Calculated properties

[GGA-PBEsol] NaTiNBr (space group R3m), (0001)-plane biaxial strain: +3% (remark: doubtful): electronic density of states near the Fermi level (within about 0.2 eV) = 0.344 states/eV per atom, spin polarization near E_F = 87.08 %
[GGA-PBEsol] NbMoN2 (space group Pmm2), keeping the WMoN2 lattice: electronic density of states near the Fermi level (within about 0.2 eV) = 0.380 states/eV per atom
[vdW-DF-C09] MnB2VO6 (space group R-3), [11-20], [1-100] shear strain component = +2.25%: electronic density of states near the Fermi level (within about 0.2 eV) = 0.430 states/eV per atom, spin polarization near E_F = 100 %, maximum atom-resolved spin moment = 4.061 Bohr magnetons, strain-induced change in total energy = 1.405 meV per atom, shear stress τ = 2.269 GPa
[r²SCAN] WMo3 (space group C2/m), (010)-plane biaxial strain: -0.5%: electronic density of states near the Fermi level (within about 0.2 eV) = 0.512 states/eV per atom, strain-induced change in total energy = 1.324 meV per atom, half-trace of the in-plane stress tensor (compression negative) = -2.429 GPa
[GGA-PBEsol] tantalum nitride (space group F-43m), keeping the HfN lattice: electronic density of states near the Fermi level (within about 0.2 eV) = 0.699 states/eV per atom, average electron speed at the Fermi level = 3.679 10⁵ m/s
[r²SCAN] SnGe5Si2 (space group R3m), -0.75% biaxial strain in the (0001) plane: electronic density of states near the Fermi level (within about 0.2 eV) = 0.037 states/eV per atom
[PW91] HfZrNbN3 (space group I4mm): electronic density of states near the Fermi level (within about 0.2 eV) = 0.383 states/eV per atom
[GGA-PBEsol] Re2AgGa (space group P4/mmm): electronic density of states near the Fermi level (within about 0.2 eV) = 0.831 states/eV per atom, average electron speed at the Fermi level = 4.456 10⁵ m/s
[GGA-PBEsol] D022 TaAl3 (space group I4/mmm): electronic density of states near the Fermi level (within about 0.2 eV) = 0.159 states/eV per atom, average electron speed at the Fermi level = 3.482 10⁵ m/s, direction-averaged ω_p = 1.964 eV, intraband plasma energy for polarisation parallel to the basal plane = 1.918 eV, intraband plasma frequency ω_p (E ∥ c) = 2.053 eV, ρ_0λ averaged over transport directions = 49.82 10⁻¹⁶ Ω m²
[r2SCAN+rVV10] alpha-nickel(II) sulfide (space group P6_3/mmc): electronic density of states near the Fermi level (within about 0.2 eV) = 0.635 states/eV per atom, average electron speed at the Fermi level = 3.344 10⁵ m/s
[GGA-PBEsol] Ni2Cu3Al3 (space group P-6m2), keeping the Pt2Cu3Al3 lattice: electronic density of states near the Fermi level (within about 0.2 eV) = 0.527 states/eV per atom
[DFT-LDA] MnFe2Ni3 (space group P4/mmm), (001)-plane biaxial strain: -0.8%: electronic density of states near the Fermi level (within about 0.2 eV) = 1.153 states/eV per atom, spin polarization near E_F = -13.44 %, maximum atom-resolved spin moment = 2.097 Bohr magnetons, strain-induced change in total energy = 1.441 meV per atom, half-trace of the in-plane stress tensor (compression negative) = -3.184 GPa
[DFT-LDA] Si3CGe2 (space group P3m1), (0001)-plane biaxial strain: +1.5% (remark: doubtful): electronic density of states near the Fermi level (within about 0.2 eV) = 0.117 states/eV per atom
[GGA-PBEsol] Y2AgGa (space group P4/mmm), at a pressure of 6 GPa: electronic density of states near the Fermi level (within about 0.2 eV) = 0.644 states/eV per atom, average electron speed at the Fermi level = 3.433 10⁵ m/s
[WC] manganese telluride (space group P6_3/mmc), (0001)-plane biaxial strain: +1% (remark: doubtful): electronic density of states near the Fermi level (within about 0.2 eV) = 0.384 states/eV per atom
[AM05] MoWN2 (space group P4/mmm), keeping the ZrWN2 lattice: electronic density of states near the Fermi level (within about 0.2 eV) = 0.769 states/eV per atom, average electron speed at the Fermi level = 5.089 10⁵ m/s
[r²SCAN] CaZn2 (space group P6/mmm), (0001)-plane biaxial strain: -2%: electronic density of states near the Fermi level (within about 0.2 eV) = 0.622 states/eV per atom, average electron speed at the Fermi level = 6.901 10⁵ m/s, half-trace of the in-plane stress tensor (compression negative) = -1.520 GPa
[GGA-PBE] WMo5 (space group P4/mmm), -1.6% axial strain in the [001] direction: electronic density of states near the Fermi level (within about 0.2 eV) = 0.559 states/eV per atom
[DFT-LDA] PdAuAg6 (space group P4/mmm), (001)-plane biaxial strain: -0.8%: electronic density of states near the Fermi level (within about 0.2 eV) = 0.228 states/eV per atom
[GGA-PBEsol] Zr3Ti3In2C2 (space group P-4m2): electronic density of states near the Fermi level (within about 0.2 eV) = 0.663 states/eV per atom
[GGA-PBEsol] Ti2SiTe6 (space group C2/m), (001)-plane biaxial strain: +2%: electronic density of states near the Fermi level (within about 0.2 eV) = 0.467 states/eV per atom
[GGA-PBEsol] fct CoPt: electronic density of states near the Fermi level (within about 0.2 eV) = 1.108 states/eV per atom, average electron speed at the Fermi level = 3.874 10⁵ m/s, spin polarization near E_F = -61.95 %, maximum atom-resolved spin moment = 1.817 Bohr magnetons; vs expt.: ordered moment = 1.7 μB (for Co, on a powder)
[r²SCAN] WC-type tungsten mononitride, (0001)-plane biaxial strain: +2.4%: electronic density of states near the Fermi level (within about 0.2 eV) = 0.495 states/eV per atom, average electron speed at the Fermi level = 7.114 10⁵ m/s, strain-induced change in total energy = 22.31 meV per atom, half-trace of the in-plane stress tensor (compression negative) = 14.88 GPa
[GGA-PBEsol] Pd2GeAl (space group C222): electronic density of states near the Fermi level (within about 0.2 eV) = 0.450 states/eV per atom, average electron speed at the Fermi level = 5.916 10⁵ m/s